Calculated properties

Compound  Space group  Theory  Result  experimental value
orthorhombic CSi  Cmc21, no. 36  DFT-r2SCAN  average volume per atom 10.6 A^3/atom  CSi (R3m): volume = 10.33 Å³/atom (diffraction)
tetragonal silver bismuth ruthenium fluoride Ag20Bi3RuF32  I-4, no. 82  r2SCAN, without spin-orbit coupling, at 300 K  conduction-band density of states effective mass 13.57 m₀; m*_DOS,h 21.24 m₀  -
trigonal titanium mercury boride Ti3Hg4B4(0001) surface  P-3m1, no. 164  DFT-r2SCAN  work function 4.53 eV  -
orthorhombic CsHf4Si6Te2  Cmmm, no. 65  r2SCAN+rVV10  formation energy per atom -0.74 eV/atom  -